Computed values

| Formula | Symmetry | System | Functional | Remark | Result | experiment |
|---|---|---|---|---|---|---|
| CrSnO2 | P63/mmc | substitutional antimony on the tin site, site fraction 1/8 | r2SCAN | - | lattice parameter a 3.064 Å; unit-cell parameter c 13.09 Å; mean distance between the dopant and its 2 nearest neighbours 2.268 Å; change in cell volume per atom 0.399 % | - |
| kononovite (NaMgSO4F) | - | - | r2SCAN | - | lattice parameter a 6.604 Å; unit-cell parameter b 8.544 Å; unit-cell parameter c 7.026 Å | - |
| C40 tungsten silicide | - | substitutional rhodium on the silicon site, site fraction 1/18 | r2SCAN | - | lattice parameter a 4.649 Å; unit-cell parameter c 6.504 Å; mean distance between the dopant and its 10 nearest neighbours 2.616 Å; change in cell volume per atom 1.352 % | - |
| TiNb5C2N4 | P1 | substitutional oxygen on the carbon site (next to 6 Nb), site fraction 1/8 | r2SCAN | - | lattice parameter a 3.115 Å; unit-cell parameter b 6.281 Å; unit-cell parameter c 6.961 Å; mean distance between the dopant and its 6 nearest neighbours 2.370 Å; change in cell volume per atom 0.095 % | - |
| LaTiNO2 | I212121 | Cl substituting for O (5-fold site), 25% Cl | r2SCAN | - | lattice parameter a 5.740 Å; unit-cell parameter b 5.801 Å; unit-cell parameter c 8.478 Å; mean distance between the dopant and its 2 nearest neighbours 2.465 Å; change in cell volume per atom 14.62 % | - |
| AuIn2 | Fm-3m | substitutional silicon on the gold site, site fraction 1/8 | r2SCAN | - | lattice parameter a 6.589 Å; mean distance between the dopant and its 8 nearest neighbours 2.881 Å; change in cell volume per atom 0.721 % | - |
| HfTi4Mo3Si8 | Pmm2 | C substituting for Si (site 2 of 4), 1 in 16 | r2SCAN | - | lattice parameter a 3.398 Å; unit-cell parameter b 7.431 Å; unit-cell parameter c 9.487 Å; mean distance between the dopant and its 12 nearest neighbours 2.741 Å; change in cell volume per atom -0.308 % | - |
| Pd2In3 | P-3m1 | Nb substituting for Pd, 1 in 12 | r2SCAN | - | lattice parameter a 4.588 Å; unit-cell parameter c 5.558 Å; mean distance between the dopant and its 11 nearest neighbours 2.921 Å; change in cell volume per atom 1.582 % | - |
| Ba3Y4O9 | R3 | substitutional lanthanum on the barium site (site 3 of 3), 11.1% La-doped | HSE06 | - | lattice parameter a 6.062 Å; unit-cell parameter c 25.48 Å; mean distance between the dopant and its 3 nearest neighbours 2.445 Å; change in cell volume per atom -0.328 % | - |
| CeNiAs | P-6m2 | substitutional antimony on the arsenic site, site fraction 1/8 | PBEsol | - | lattice parameter a 4.090 Å; unit-cell parameter c 3.901 Å; mean distance between the dopant and its 3 nearest neighbours 2.463 Å; change in cell volume per atom 2.131 % | - |
| URuSb | P-62m | substitutional iridium on the ruthenium site (next to 3 Sb and 6 U), site fraction 1/9 | PBEsol | - | lattice parameter a 7.274 Å; unit-cell parameter c 3.942 Å; mean distance between the dopant and its 9 nearest neighbours 2.895 Å; change in cell volume per atom 0.344 % | - |
| α-bismuth iron oxide | - | substitutional tantalum on the iron site, site fraction 1/6 | r2SCAN | - | lattice parameter a 5.657 Å; unit-cell parameter c 13.88 Å; mean distance between the dopant and its 6 nearest neighbours 2.000 Å; change in cell volume per atom 3.008 % | - |
| ZrIBr2 | Cmcm | - | r2SCAN+D3(BJ) | - | lattice parameter a 11.82 Å; unit-cell parameter b 7.248 Å; unit-cell parameter c 6.313 Å | - |
| Y4C2Te | R-3m | - | r2SCAN | - | lattice parameter a 3.752 Å; unit-cell parameter c 39.84 Å; D_calc 5.201 g/cm³; mean NN distance 2.607 Å; minimum atomic pair distance r_min 2.509 Å | - |
| Zr6GaBi2 | P-62m | - | r2SCAN | - | lattice parameter a 7.711 Å; unit-cell parameter c 3.993 Å; D_calc 8.360 g/cm³; mean NN distance 2.887 Å; minimum atomic pair distance r_min 2.716 Å | - |
| scheelite-type calcium molybdenum oxide | I41/a | substitutional lutetium on the molybdenum site, 12.5% Lu-doped | HSE06 | - | lattice parameter a 5.292 Å; unit-cell parameter c 11.46 Å; mean distance between the dopant and its 4 nearest neighbours 2.096 Å; change in cell volume per atom 1.936 % | - |
| La2Ru3Co | R-3m | substitutional barium on the lanthanum site, site fraction 1/8 | r2SCAN | - | lattice parameter a 5.396 Å; unit-cell parameter c 13.29 Å; mean distance between the dopant and its 16 nearest neighbours 3.249 Å; change in cell volume per atom 1.137 % | - |
| palladium(II) selenite | C2/m | - | rVV10 | - | lattice parameter a 7.436 Å; unit-cell parameter b 7.054 Å; unit-cell parameter c 6.913 Å; D_calc 5.068 g/cm³; mean NN distance 1.812 Å; cell angle beta (conventional cell) 122.5 ° | a = 6.788, b = 7.03, c = 7.008 Å (single crystal, single-crystal X-ray diffraction, on the paper's own axes) |
| Hf5Ga2N3 | R-3m | - | r2SCAN | - | lattice parameter a 3.191 Å; unit-cell parameter c 49.65 Å | - |
| wolframite-type MgWO4 | P2/c | Lu substituting for W, 1 in 8 | HSE06 | - | lattice parameter a 4.717 Å; unit-cell parameter b 5.735 Å; unit-cell parameter c 4.986 Å; mean distance between the dopant and its 6 nearest neighbours 2.188 Å; change in cell volume per atom 2.873 % | - |
| β-trilithium tantalate | - | substitutional cobalt on the lithium site (site 3 of 3), site fraction 1/12 | HSE06 | - | lattice parameter a 8.537 Å; unit-cell parameter b 8.528 Å; unit-cell parameter c 9.298 Å; mean distance between the dopant and its 6 nearest neighbours 2.193 Å; change in cell volume per atom 0.686 % | - |
| Al5PAs4 | Imm2 | - | PBEsol | - | lattice parameter a 3.990 Å; unit-cell parameter b 19.94 Å; unit-cell parameter c 5.633 Å; D_calc 3.451 g/cm³; mean NN distance 2.424 Å; mean interatomic distance between arsenic and its 4 nearest neighbouring atoms 2.455 Å | - |
| TiVO3 | R-3 | Cl substituting for O, 1 in 24 | r2SCAN | - | lattice parameter a 5.093 Å; unit-cell parameter c 14.16 Å; mean distance between the dopant and its 4 nearest neighbours 2.324 Å; change in cell volume per atom 2.882 % | - |
| BaRh2Ge2 | I4/mmm | As substituting for Ge, 25% As | r2SCAN | - | lattice parameter a 4.128 Å; unit-cell parameter c 12.69 Å; mean distance between the dopant and its 4 nearest neighbours 2.420 Å; change in cell volume per atom 1.154 % | - |
| MgCuP | P63/mmc | - | r2SCAN | - | lattice parameter a 3.900 Å; unit-cell parameter c 7.050 Å | - |
| Pt5Se7Te3 | P1 | - | r2SCAN+D3(BJ) | - | lattice parameter a 3.835 Å; unit-cell parameter b 6.426 Å; unit-cell parameter c 14.25 Å | - |
| BeZn3Te4 | I-42m | I substituting for Te, 1 in 16 | r2SCAN | - | lattice parameter a 6.048 Å; unit-cell parameter c 11.97 Å; mean distance between the dopant and its 4 nearest neighbours 2.808 Å; change in cell volume per atom 1.471 % | - |
| VPt4Pd2 | C2/m | - | r2SCAN | - | lattice parameter a 8.736 Å; unit-cell parameter b 3.872 Å; unit-cell parameter c 6.173 Å | - |
| Tl3FeCl5 | Fmmm | - | PBEsol | - | lattice parameter a 11.56 Å; unit-cell parameter b 11.56 Å; unit-cell parameter c 14.50 Å | - |
| Ba2CaPd3O6 | Fmmm | substitutional bismuth on the palladium site (site 2 of 2), site fraction 1/6 | HSE06 | - | lattice parameter a 9.129 Å; unit-cell parameter b 11.75 Å; unit-cell parameter c 15.11 Å; mean distance between the dopant and its 4 nearest neighbours 2.337 Å; change in cell volume per atom 7.072 % | - |
| Ti2Cl3I3 | Amm2 | substitutional ruthenium on the titanium site, site fraction 1/8 | r2SCAN+D3(BJ) | doubtful: the cells may differ in a second way, such as a distortion that only some of them made, so their differences needn't come from the stated change | lattice parameter a 6.084 Å; unit-cell parameter b 11.73 Å; unit-cell parameter c 6.929 Å; mean distance between the dopant and its 7 nearest neighbours 2.566 Å; change in cell volume per atom 0.352 % | - |
| zinc orthosilicate-V | - | substitutional niobium on the silicon site, site fraction 1/4 | PBEsol | - | lattice parameter a 5.834 Å; unit-cell parameter b 11.86 Å; unit-cell parameter c 8.407 Å; mean distance between the dopant and its 4 nearest neighbours 1.910 Å; change in cell volume per atom 4.459 % | - |